Computed values

compound & symmetry & case & theory & remark & result & observed \\
\hline
CTe$_2$ & P4$_2$/mnm, no. 136 & - & evGW@r²SCAN & - & calculated minimum direct band gap 3.124 eV & - \\
Zn2Cd3SSe4 & Imm2 & - & DFT-PBEsol & - & density 5.401 g/cm³; avg. NN distance r$_{NN}$ 2.474 angstrom; cell length a 4.126 angstrom; length of lattice vector b 20.76 angstrom; c 5.856 angstrom; average distance from the Zn site to its 4 nearest neighbors 2.458 angstrom & - \\
NbMoW2Ru4Co8 & I4mm & - & SevenNet-l3i5 (machine-learned potential) & - & atomic volume 12.8 Å³ per atom & - \\
LaTaO4 & I41/a & at 15 GPa & PET-OMat-S (machine-learned potential) & - & atomic volume 12.8 Å³ per atom & LaTaO4 (Cmc21) at ambient pressure: volume = 13.72 Å³/atom (diffraction) \\
yttrium nickel aluminum germanide (Y$_2$NiAl$_4$Ge$_2$) & I4/mmm, no. 139 & -2.4% biaxial strain in the (110) plane & DFT-r2SCAN & - & cell length a 4.104 angstrom; c 18.84 angstrom; density 5.127 g/cm³; avg. NN distance r$_{NN}$ 2.582 angstrom; min. Al–1NN distance 2.416 angstrom; maximum distance from Al to its first-shell neighbors 3.035 angstrom & unstrained Y2NiAl4Ge2 (I4/mmm): a = 4.137 Å (polycrystal, powder XRD) \\
GeCl$_3$ & R$\bar{3}$, no. 148 & at 2 GPa & PBEsol0 & doubtful: the result may owe much to the strain of another method's geometry & reflectance (589 nm) 8.514 %; index of refraction at 589 nm 1.824; index of refraction at 193 nm 2.053; imaginary part of the refractive index at 193 nm 0.330 & - \\
Y2SeO6 & I-42m & -3% biaxial strain in the (110) plane & AM05 & - & electron band mass 0.76 m_e & - \\
Nb$_2$Pd$_3$Pt$_3$ intermetallic & Pmmm, no. 47 & - & AM05 & doubtful: it includes the strain energy of another functional's geometry & enthalpy of formation -0.58 eV per atom & - \\
PbSn2HgS4 & P2/m & - & DFT-PBEsol & - & N(E) within ~0.2 eV of E$_F$ 0.216 states/eV per atom & - \\
MoCoBa2O6 & No. 225 & - & optB88-vdW+SOC & - & N(E) within ~0.2 eV of E$_F$ 0.463 states/eV per atom; highest spin magnetic moment among all atomic sites 1.315 Bohr magnetons; maximum absolute m$_{orb}$ over all atomic sites 0.082 Bohr magnetons & ordered moment = 2 μB (for Co, 4 K, neutron diffraction) \\
Cd$_5$Ir$_6$Al intermetallic & Immm, no. 71 & - & N12 & - & atomic volume 16.0 Å³ per atom & - \\
CuCo$_5$ intermetallic & Cmmm, no. 65 & +1.5% biaxial strain in the (100) plane & MEAM (force field) & - & atomic volume 11.4 Å³ per atom & - \\
NiCoRu$_2$Sr$_4$Si$_4$ & P1, no. 1 & - & MACE-MPA-0 (machine-learned potential) & - & atomic volume 23.9 Å³ per atom & - \\
cesium manganese vanadium chloride (CsMnVCl$_6$) & P312, no. 149 & - & MACE-MPA-0 (machine-learned potential) & - & VRH shear modulus G 6.88 GPa; Hill-averaged Young's modulus 18.14 GPa; elastic tensor component C$_{11}$ 37.70 GPa; elastic tensor component C$_{12}$ 17.16 GPa; elastic tensor component C$_{13}$ 7.62 GPa; elastic tensor component C$_{33}$ 20.11 GPa & - \\
GeSnSTe & P4/mmm, no. 123 & - & SCAN & - & atomic volume 26.0 Å³ per atom & - \\
SrAg2Sn2 & Pmmn & - & DFT-HSE06 & doubtful & N(E) within ~0.2 eV of E$_F$ 0.440 states/eV per atom & - \\
Cu7Ag2 & P-31m & +1.5% shear strain between [0001] and [1-100] & DFT-r2SCAN & - & avg. NN distance r$_{NN}$ 2.531 angstrom; min. Cu–1NN distance 2.472 angstrom; maximum distance from Cu to its first-shell neighbors 2.697 angstrom & - \\
CsNaTlBi intermetallic & R3m, no. 160 & - & PET-OMat-S (machine-learned potential) & without LO-TO splitting & highest phonon wavenumber at q = 0 (without LO–TO splitting) 175 cm^-1 & - \\
sodium copper chloride (Na$_4$CuCl$_5$) & R3m, no. 160 & - & DFT-PBEsol & - & m$_h$* (harmonic average over directions) 1.678 m_e & - \\
Al$_3$InN$_3$As & Cm, no. 8 & - & DFT-PBEsol & doubtful: the cell may not be fully relaxed & incompressibility 53 GPa & - \\
Lu$_2$Pt intermetallic & Pnma, no. 62 & - & DFT-r2SCAN & - & N(E) within ~0.4 eV of E$_F$ 0.820 states/eV per atom & - \\
C$_4$H$_{10}$F$_4$GeS$_2$ & P2$_1$/c, no. 14 & - & vdW-DF3-opt1 & - & calculated minimum direct band gap 4.425 eV & - \\
Ba$_3$SSe$_2$ & P$\bar{3}$m1, no. 164 & -1% biaxial strain in the (11-20) plane & evGW0@PBEsol & - & calculated minimum direct band gap 3.667 eV & - \\
PtRuNiSi3 & Pm & - & DFT-PBEsol & - & cell length a 4.992 angstrom; length of lattice vector b 3.073 angstrom; c 10.08 angstrom; density 9.435 g/cm³; avg. NN distance r$_{NN}$ 2.363 angstrom; β (conventional cell) 90.03 ° & - \\
RbBrI$_6$ & R$\bar{3}$m, no. 166 & on the lattice of KBrI6 & DFT-PBEsol & - & m$_h$* (harmonic average over directions) 1.633 m_e & - \\
zirconium indium nitride (Zr$_2$InN) & P6$_3$/mmc, no. 194 & -1.6% biaxial strain in the (0001) plane & DFT-HSE06 & - & calculated electronic band gap 0.00 eV & - \\
C$_6$H$_5$FN$_2$ & P$\bar{1}$, no. 2 & at 6 GPa & r²SCAN+D4 & - & atomic volume 8.0 Å³ per atom & - \\
Co$_3$BSn & Pm$\bar{3}$m, no. 221 & +1.5% shear strain between [001] and [110] & DFT-r2SCAN & - & avg. NN distance r$_{NN}$ 2.071 angstrom; min. B–1NN distance 1.915 angstrom; maximum distance from B to its first-shell neighbors 1.915 angstrom & - \\
AgCu$_3$Ge$_2$S$_4$Se$_2$ & P1, no. 1 & - & PET-OMat-S (machine-learned potential) & - & incompressibility 63 GPa & - \\
tin telluride (SnTe$_3$) & P4/mmm, no. 123 & - & DFT-PBEsol & - & enthalpy of formation -0.11 eV per atom & - \\
yttrium iridium oxide (Y$_6$IrO$_{12}$) & R$\bar{3}$, no. 148 & +3% uniaxial strain along [0001] & DFT-PBEsol & doubtful & electron band mass 1.81 m_e & - \\
C$_3$H$_5$N$_9$ & P$\bar{1}$, no. 2 & -3% biaxial strain in the (001) plane & r²SCAN+D3(BJ) & - & strain energy E$_s$ 2.885 meV atom⁻¹; avg. in-plane stress (+ = tension) -1.705 GPa & - \\